DFT results

Task: estimate the PBEsol result for CdZr2Al (space group #123).
Answer: N(E) within ~0.2 eV of EF 0.702 states/eV per atom, avg. Fermi velocity vF 3.626 10⁵ m/s, GH 48.44 GPa, Hill-averaged Young's modulus 125.5 GPa, elastic modulus C11 147.4 GPa and elastic modulus C12 86.90 GPa

Q: What does PBEsol give for RbCd4P2Bi (space group #166)?
A: The N(E) within ~0.2 eV of EF is 0.146 states/eV per atom, the GH is 15.99 GPa, the Hill-averaged Young's modulus is 41.94 GPa, the elastic modulus C11 is 73.13 GPa, the elastic modulus C12 is 29.92 GPa and the elastic modulus C13 is 22.35 GPa.

Q: What does HSE06 give for MoSi2-type Au2Al (space group I4/mmm) (+1.6% uniaxial strain along [110], other dimensions held)?
A: The N(E) within ~0.2 eV of EF is 0.212 states/eV per atom, the avg. Fermi velocity vF is 12.99 10⁵ m/s, the strain energy per atom is 2.297 meV atom⁻¹ and the tension-positive uniaxial stress is 2.714 GPa.

Task: estimate the rev-vdW-DF2 result for L12 Pt3In (+2.25% uniaxial strain along [111]).
Answer: N(E) within ~0.2 eV of EF 0.787 states/eV per atom, avg. Fermi velocity vF 3.834 10⁵ m/s, strain energy per atom 5.604 meV atom⁻¹ and tension-positive uniaxial stress 4.909 GPa

Q: What does LDA give for AgCu3 (space group Pmmm) (on the lattice of NiCu3)?
A: The N(E) within ~0.2 eV of EF is 0.270 states/eV per atom and the avg. Fermi velocity vF is 10.17 10⁵ m/s.

Q: What does vdW-DF2 give for NbW4Mo (space group #12) (+3% uniaxial strain along [010])?
A: The N(E) within ~0.2 eV of EF is 0.438 states/eV per atom, the strain energy per atom is 12.96 meV atom⁻¹ and the tension-positive uniaxial stress is 8.035 GPa.

Task: estimate the r²SCAN result for PtPdNi2Si2 (space group #99) (+1.6% uniaxial strain along [001]).
Answer: N(E) within ~0.2 eV of EF 0.163 states/eV per atom, ħω_p (directional average) 3.632 eV, basal-plane Drude plasma energy ħω_p 3.815 eV, ħω_p,c 3.235 eV, ρ0λ averaged over transport directions 27.04 10⁻¹⁶ Ω m² and ab-plane ρ × λ 24.56 10⁻¹⁶ Ω m²

Task: estimate the PBEsol result for Pd4AuIn (space group #12) (at 3 GPa).
Answer: N(E) within ~0.2 eV of EF 0.471 states/eV per atom

Task: estimate the HSE06 result for ZnRuAs (space group #189).
Answer: N(E) within ~0.2 eV of EF 0.220 states/eV per atom

Task: estimate the HSE06 result for NbSiAs (space group #129) (-3% biaxial strain in the (110) plane, other dimensions held).
Answer: N(E) within ~0.2 eV of EF 0.156 states/eV per atom, strain energy per atom 44.75 meV atom⁻¹ and mean biaxial stress (tension positive) -16.26 GPa

When In (I4/mmm) is measured, the plasma energy is 10.9 eV (unrestricted Drude plus two-Lorentz fit).
Task: estimate the LDA result for bct In.
Answer: N(E) within ~0.2 eV of EF 0.398 states/eV per atom, avg. Fermi velocity vF 16.38 10⁵ m/s, ħω_p (directional average) 10.78 eV, basal-plane Drude plasma energy ħω_p 10.74 eV, ħω_p,c 10.88 eV and ρ0λ averaged over transport directions 7.033 10⁻¹⁶ Ω m²

Task: estimate the HSE06 result for Ni5As (space group #65).
Answer: N(E) within ~0.2 eV of EF 0.280 states/eV per atom, electron spin polarization in an energy window around EF -10.82 % and max. atomic spin moment ms 0.963 μ_B

Task: estimate the optB88-vdW result for TaIr2Cu (space group I4/mmm).
Answer: N(E) within ~0.2 eV of EF 0.513 states/eV per atom and avg. Fermi velocity vF 5.445 10⁵ m/s

Task: estimate the HSE06 result for CaNiZnAl2 (space group #107) (on the lattice of SrNiZnAl2).
Answer: N(E) within ~0.2 eV of EF 0.457 states/eV per atom

Task: estimate the r2SCAN+SOC result for In2NBi (space group #129).
Answer: N(E) within ~0.2 eV of EF 0.412 states/eV per atom

Q: What does r²SCAN give for ScZnGa5 (space group #123) (on the lattice of YZnGa5)?
A: The N(E) within ~0.2 eV of EF is 0.332 states/eV per atom.